First-principles data

According to HSE, Sn substituting for Mo in scheelite-type SrMoO4 [I41/a] (1 in 4) has a computed widest gap near the Fermi level of 2.340 eV, a computed gap between filled and empty levels of 2.131 eV, a net spin moment of the cell of 2 μB and a largest spin moment on one atom of 0.729 μB.

According to LDA, Y at the La position (Y_La) in Cu3 La1 S3 [R-3] (1/4 substitution) has a computed widest gap near the Fermi level of 1.258 eV and a computed gap between filled and empty levels of 1.258 eV.

According to HSEsol, In at the B position (In_B) in wurtzite boron nitride (1/36 substitution) (remark: doubtful: the cell isn't fully relaxed) has a computed widest gap near the Fermi level of 6.173 eV and a computed gap between filled and empty levels of 6.173 eV. When undoped BN (phase not stated) is measured, the band gap is 5.9 eV (298 K).

At the HSE level, C at the N position (C_N) (next to 2 Ga and 2 In) in Al1 Ga2 In3 N6 [P2] (1/12 substitution) (remark: doubtful) shows a computed widest gap near the Fermi level of 0.778 eV, a net spin moment of the cell of 1 μB and a largest spin moment on one atom of 0.316 μB.

According to DD-PBE0, N substituting for O (next to 1 Cd, 2 Mg and 1 Sn) in Mg3CdSn2O8 [Imm2] (1 in 16) (remark: doubtful: the run may have ended in a false, metastable or unconverged electronic or spin state) has a computed widest gap near the Fermi level of 0.990 eV, a computed gap between filled and empty levels of 0.000 eV and a largest spin moment on one atom of 0.596 μB.

According to r²SCAN, Si4 Sn1 [I-4m2] has a computed widest gap near the Fermi level of 0.229 eV and a computed gap between filled and empty levels of 0.229 eV.

At the GGA-PBEsol level, a 2D form of Cl1 H1 Lu1 shows a computed widest gap near the Fermi level of 2.267 eV and a computed gap between filled and empty levels of 0.000 eV.

At the HSE12 level, Cd7 Hg1 Se7 Te1 [P3m1] shows a computed widest gap near the Fermi level of 0.913 eV and a computed gap between filled and empty levels of 0.913 eV.

At the DD-PBE0 level, a neutral native Cr interstitial (Cr_i) in Bi1 Cr1 F6 [R-3] (supercell of 32 atoms) (remark: doubtful: the run may have ended in a false, metastable or unconverged electronic or spin state) shows a computed widest gap near the Fermi level of 2.608 eV and a computed gap between filled and empty levels of 0.000 eV.

At the HSE level, Ge11 Si3 Sn2 [Pm] shows a computed widest gap near the Fermi level of 0.371 eV and a computed gap between filled and empty levels of 0.371 eV.

At the B3LYP level, a neutral missing F atom (v_F) in Cs1 F3 In1 [R-3] (supercell of 30 atoms) shows a computed widest gap near the Fermi level of 1.879 eV, a computed gap between filled and empty levels of 1.224 eV, a net spin moment of the cell of 1 μB and a largest spin moment on one atom of 0.158 μB.

At the LDA level, Cl at the S position (Cl_S) (site 3 of 3) in Mg2 Pb2 S3 Se1 [Pm] (1/12 substitution) shows a computed widest gap near the Fermi level of 0.652 eV and a computed gap between filled and empty levels of 0.000 eV.

According to LAK, Sn at the Al position (Sn_Al) in Al1 B2 N2 P1 [I-4m2] (20% Sn doping) has a computed widest gap near the Fermi level of 1.374 eV and a computed gap between filled and empty levels of 0.000 eV.

According to WC, Mn at the Rh position (Mn_Rh) in Ag1 Ca1 H6 Rh1 [F-43m] (1/4 substitution) has a computed widest gap near the Fermi level of 1.111 eV and a computed gap between filled and empty levels of 0.000 eV.

According to HSE, half-Heusler ThRhSb has a computed widest gap near the Fermi level of 1.189 eV and a computed gap between filled and empty levels of 1.189 eV.

At the GGA-PBEsol level, Cd1 Cl6 Rb4 [R-3c] shows a computed widest gap near the Fermi level of 4.016 eV and a computed gap between filled and empty levels of 4.016 eV.

At the r2SCAN+SOC level, Ga substituting for B in KBPO4F [Cc] (1 in 6) shows a computed widest gap near the Fermi level of 6.139 eV and a computed gap between filled and empty levels of 6.139 eV.

At the GGA-PBEsol level, kesterite-type CZTS (remark: doubtful) shows a computed widest gap near the Fermi level of 0.217 eV.

According to HSE, P at the O position (P_O) (next to 1 Hf and 2 Ti) in Ge1 Hf1 O8 Ti2 [Immm] (1/32 substitution) has a computed widest gap near the Fermi level of 1.927 eV, a computed gap between filled and empty levels of 1.927 eV, a net spin moment of the cell of 1 μB and a largest spin moment on one atom of 0.503 μB.

At the HSE level, Al3 Ga5 P8 [Cm] shows a computed widest gap near the Fermi level of 2.261 eV and a computed gap between filled and empty levels of 2.261 eV.

According to r2SCAN+D3(BJ)-ATM, La at the Ca position (La_Ca) (8-fold site) in C3 Ca3 Cl2 [Cmcm] (1/12 substitution) has a computed widest gap near the Fermi level of 1.289 eV and a computed gap between filled and empty levels of 0.000 eV.

According to B1WC, a neutral Te vacancy (site 1 of 3) in ScSb3Se3Te3 [Cm] (30-atom cell) (remark: doubtful) has a computed widest gap near the Fermi level of 0.735 eV and a computed gap between filled and empty levels of 0.735 eV.

According to revM06, Cl1 I2 Zr1 [Amm2] (remark: doubtful) has a computed widest gap near the Fermi level of 2.632 eV.

At the GGA-PBEsol level, a neutral missing Pd atom (v_Pd) in Cs2 H2 Pd1 [I4/mmm] (supercell of 25 atoms) shows a computed widest gap near the Fermi level of 1.479 eV and a computed gap between filled and empty levels of 1.479 eV.

At the HSE level, Se at the S position (Se_S) (5-fold site) in BaS3 (barium trisulfide) [Aea2] (1/24 substitution) shows a computed widest gap near the Fermi level of 2.127 eV and a computed gap between filled and empty levels of 2.127 eV. As measured, BaS3 (P-421m) has a band gap of 2.51 eV (nanostructure, diffuse reflectance).

According to HSE, La substituting for Y in double perovskite Ba2YSbO6 [Fm-3m] (1 in 4) has a computed widest gap near the Fermi level of 5.740 eV and a computed gap between filled and empty levels of 5.740 eV.

At the HSE level, Ge2SSe [Cm] shows a computed widest gap near the Fermi level of 0.449 eV and a computed gap between filled and empty levels of 0.449 eV. In experiments on Ge2SSe (alloy, Pnma), the band gap is 1.38 eV (polarised absorption and photoreflectance).

At the SCAN level, Hf substituting for Sn in Sn2TiO4 [P42/mbc] (1 in 8) shows a computed widest gap near the Fermi level of 0.809 eV and a computed gap between filled and empty levels of 0.154 eV. When Sn2TiO4 (P42/mbc) is measured, the optical gap is 1.5 eV (roughly, the onset of the photovoltage, at an unstated temperature, by surface photovoltage spectroscopy, on a powder).

At the DD-r2SCANH level, Au at the Ni position (Au_Ni) (next to 4 C) in C2 Cl1 Cs1 N2 Ni1 [I4/mmm] (1/4 substitution) (remark: doubtful) shows a computed widest gap near the Fermi level of 2.192 eV, a computed gap between filled and empty levels of 2.192 eV and a net spin moment of the cell of 5 μB.

According to PBE0-1/3, Gd1 Na1 Se2 [R-3m] has a computed widest gap near the Fermi level of 3.505 eV, a computed gap between filled and empty levels of 3.505 eV and a largest spin moment on one atom of 7.039 μB.

According to DD-r2SCANH, Te at the S position (Te_S) in wurtzite zinc sulphide (5.56% Te doping) has a computed widest gap near the Fermi level of 3.702 eV and a computed gap between filled and empty levels of 3.702 eV. Measurements on undoped ZnS (2H, P63mc) find a band gap of 3.91 eV (2 K, gap at Gamma).

At the LDA level, Bi at the Zr position (Bi_Zr) in Se4 Sn1 Zr1 [Cmc21] (1/6 substitution) shows a computed widest gap near the Fermi level of 0.265 eV and a computed gap between filled and empty levels of 0.000 eV.